DFT results

Task: estimate the PBEsol result for a Bi_Pb center (site 3 of 3) in Pb3HfZr2O9 [#156] (1 in 9).
Answer: calculated maximum bandgap in the neighbourhood of the Fermi energy 2.886 eV and calculated energy separation between the highest filled and lowest empty states 0.000 eV

Task: estimate the r2SCAN result for Co3Pd2Ni5 [#8].
Answer: DOS near EF (about ±0.4 eV) 1.062 states/eV per atom, spin polarization near EF -73.37 % and largest local magnetic moment (spin contribution) 2.115 μ_B

Q: What does PBEsol give for the (100) facet of CdHg2Te3 [#119] (9.2 Å film)?
A: The conduction band minimum below the vacuum level is 4.19 eV.

Q: What does r2SCAN give for a Cr_Pd center in CsCl-type PdIn (1 in 16)?
A: The DOS near EF (about ±0.4 eV) is 0.342 states/eV per atom, the spin polarization near EF is -2.31 % and the largest local magnetic moment (spin contribution) is 3.935 μ_B.

Task: estimate the optB88-vdW result for a V_Nb⁰ center (next to 1 Nb and 7 Ta) in Ta4Nb3 [#166] (28-atom cell).
Answer: DOS near EF (about ±0.4 eV) 1.267 states/eV per atom

Q: What does HSE06+D3 give for a sheet of In4Ga2Te3Se3 [Cm] (1 layer)?
A: The calculated lowest direct band-gap energy E_dir is 1.886 eV.

Task: estimate the HSE06 result for a N_O center in ordered Mg0.75Zn0.25O [#215] (1 in 16) (remark: doubtful: it includes the strain energy of another functional's geometry).
Answer: substitution energy 6.08 eV

Q: What does DD-RSH-CAM give for wurtzite CdS [#186]?
A: The calculated maximum bandgap in the neighbourhood of the Fermi energy is 2.796 eV and the calculated energy separation between the highest filled and lowest empty states is 2.796 eV.
Measurements on CdS (P63mc) find a band gap of 2.4 eV (greenockite).

Q: What does GAM give for a La_Y center (site 3 of 3) in Mg4Y5Ag [#123] (1 in 20) (remark: doubtful: it includes the strain energy of another functional's geometry)?
A: The substitution energy is 0.05 eV.

Task: estimate the r2SCAN result for the (100) facet of CaTiF6 [#12] (8.2 Å film).
Answer: calculated bandgap 5.36 eV

Q: What does r2SCAN give for Li2PbSnS2Se2 [C2]?
A: The lattice parameter along the a axis is 10.65 angstrom, the cell parameter along the b axis is 6.856 angstrom and the c-axis length is 6.800 angstrom.

Task: estimate the PBEsol result for Pd5Pt3Zn3 [Cm].
Answer: volume 14.4 A^3/atom

Q: What does LDA give for the (001) surface of orthorhombic CaTiO3 [Pnma] (8.0 Å film)?
A: The ionization potential (IP) is 6.41 eV.

Task: estimate the optB86b-vdW result for a sheet of HfSTe [#156] (2 layers).
Answer: DOS near EF (about ±0.2 eV) 0.218 states/eV per atom

Task: estimate the r2SCAN result for Pb substituting for Ga (site 1 of 2) in CdGa2Se2Te2 [P1] (25% Pb).
Answer: calculated maximum bandgap in the neighbourhood of the Fermi energy 0.323 eV and calculated energy separation between the highest filled and lowest empty states 0.000 eV

Q: What does r2SCAN give for the (010) facet of Ir5RhAl6 [#65] (12.7 Å film)?
A: The electron work function is 5.11 eV.

Task: estimate the HSE06 result for HfTiZr2O2 [#6].
Answer: volume 14.8 A^3/atom

Q: What does PET-OMAD-S (machine-learned potential) give for a Ge_In center in Co4InSe8 [#216] (1 in 4)?
A: The substitution energy is 0.17 eV.

Q: What does HSE06 give for the (11-20) surface of ZrTiAs2 [P63mc] (3.7 Å film)?
A: The electron work function is 4.52 eV.

Task: estimate the r2SCAN result for a V_Te⁰ center (4-fold site) in a sheet of TaMnTe2 (32-atom cell) (remark: doubtful).
Answer: electron work function 4.45 eV

Q: What does SCAN+rVV10 give for pyrochlore Gd2Sn2O7?
A: The largest local magnetic moment (spin contribution) is 6.831 μ_B.
Measurements on Gd2Sn2O7 (Fd-3m) find an ordered moment of 6 μB (pyrochlore, for Gd, 0.1 K, powder neutron diffraction).

Task: estimate the r2SCAN result for a V_K⁰ center in KNa2Au3As2 [#166] (32-atom cell, from the pure elements).
Answer: E_form 2.00 eV

Task: estimate the HISS result for Ba3MoO6 [#12].
Answer: calculated maximum bandgap in the neighbourhood of the Fermi energy 3.917 eV and calculated energy separation between the highest filled and lowest empty states 3.917 eV

Q: What does r2SCAN+D3(BJ) give for a sheet of PbCdBr2I2 [C2/m] (4 layers)?
A: The calculated lowest direct band-gap energy E_dir is 3.148 eV.